Computed values

* Sc₂ZrNiAu₂Al₃, film with its surfaces parallel to the (010) planes, approximately 12 Å in thickness, {10-10}-oriented in the parent hexagonal frame, copper in place of the outermost gold: r²SCAN DOS near EF (about ±0.2 eV) 0.578 states/eV per atom
* Mg₃Zn₄O₇ in C2, monoclinic, neutral Mg vacancy (V_Mg) (site 2 of 2), 28-atom supercell, referenced to the pure elements: AM05 (remark: doubtful: it includes the strain energy of another functional's geometry) defect formation enthalpy ΔHf 8.10 eV
* Fe5Al8 in I-43m: HSE06 DOS near EF (about ±0.4 eV) 0.293 states/eV per atom, spin polarisation in the vicinity of the Fermi level -10.03 %, highest spin magnetic moment among all atomic sites 2.843 μ_B
* In3P2As in Cc, (010) surface, 18.9 Å film: r²SCAN ionization potential 5.27 eV
* HfTiCu in P4/nmm, (110) surface, 10.8 Å film: r2SCAN+rVV10 DOS near EF (about ±0.2 eV) 0.979 states/eV per atom
* KLiSe in P4/nmm, tetragonal: vdW-DF V/N 25.9 Å^3/atom; vs measured: volume 24.62 Å³/atom (diffraction)
* MgSc₂In in Cmcm, orthorhombic, substitutional Pb impurity at the In site (Pb_In), substituted fraction x = 1/12: LDA (remark: doubtful: it includes the strain energy of another functional's geometry) substitution energy E_sub -0.13 eV
* In₂Al₂AsSb₃(010) surface in P1, triclinic, film thickness 8.8 Å: HSE06 ionization potential 5.16 eV
* Ag₂Cu₃NiSn₂ in Pmm2, orthorhombic, neutral Cu on the Sn site (Cu_Sn) (site 1 of 2), 32-atom supercell, referenced to the pure elements: BLYP (remark: doubtful: it includes the strain energy of another functional's geometry) defect formation enthalpy ΔHf -0.74 eV
* Mg₂SeI₂, ultrathin sheet: HSE06 length of lattice vector a 4.023 Å, distance between the outermost atomic planes 6.496 Å
* Sc5Fe in C2/m, (100) surface, 15.3 Å film: r2SCAN+rVV10 surface formation energy 1.24 J/m^2
* RbLiZnSe₂ in I-4m2, tetragonal, neutral Zn vacancy (V_Zn), 25-atom supercell: r2SCAN+D3(BJ)-ATM net magnetic moment of the simulation cell (spin only) 1.997 μ_B, highest spin magnetic moment among all atomic sites 0.173 μ_B
* AgCu(110) surface in P4/mmm, tetragonal, film thickness 6.1 Å: HSE06 (remark: doubtful) DOS near EF (about ±0.2 eV) 0.176 states/eV per atom
* InGa₅Al₂Sb₈ in P1, triclinic, neutral Sb vacancy (V_Sb) (site 1 of 8), 32-atom supercell: r²SCAN calculated HOMO-LUMO gap 0.000 eV
* Ga4NP2As in P-4m2, Sn substituting for P, 1 in 8: LDA (remark: doubtful: it includes the strain energy of another functional's geometry) substitution energy E_sub 2.05 eV
* V₃Se₄(010) surface in C2/m, monoclinic, film thickness 6.7 Å: PBEsol (remark: not the ground state; doubtful) DOS near EF (about ±0.2 eV) 0.653 states/eV per atom, spin polarisation in the vicinity of the Fermi level 48.10 %, highest spin magnetic moment among all atomic sites 1.913 μ_B
* VHf₂NbO₈ in Cmm2, orthorhombic: PBEsol length of lattice vector a 6.676 Å, b 6.717 Å, c-axis lattice parameter 6.210 Å
* Ni5Ge in Cmmm, (100) surface, 7.1 Å film: SevenNet-0 (machine-learned potential) surface formation energy 1.69 J/m^2
* Cd₇ZnO₈ in P4/mmm, tetragonal, substitutional Cu impurity at the Cd site (Cu_Cd) (site 3 of 4), substituted fraction x = 1/14: r²SCAN (remark: doubtful: two programs disagree under PBEsol) DOS near EF (about ±0.4 eV) 0.041 states/eV per atom, net magnetic moment of the simulation cell (spin only) 1.048 μ_B, highest spin magnetic moment among all atomic sites 0.659 μ_B
* fluorite-type platinum dialuminide(311) surface, film thickness 10.7 Å: MACE-MPA-0 (machine-learned potential) surface formation energy 1.50 J/m^2
* AgCu₉ in P4/mmm, tetragonal: LDA DOS near EF (about ±0.2 eV) 0.287 states/eV per atom
* Fe₂CoPt₃Ni₂ in Pmmm, orthorhombic, neutral Co on the Pt site (Co_Pt) (next to 4 Fe, 4 Ni and 4 Pt), 32-atom supercell: MS-B86bl DOS near EF (about ±0.4 eV) 0.520 states/eV per atom, spin polarisation in the vicinity of the Fermi level -36.13 %, net magnetic moment of the simulation cell (spin only) 45.19 μ_B, highest spin magnetic moment among all atomic sites 3.219 μ_B
* Cs₂PoI₆(111) surface in Fm-3m, cubic, film thickness 6.8 Å: r²SCAN electron affinity χ 3.92 eV
* Mg₅Pd₄Ni in P4/mmm, tetragonal: BEEF-vdW (remark: doubtful) DOS near EF (about ±0.2 eV) 0.343 states/eV per atom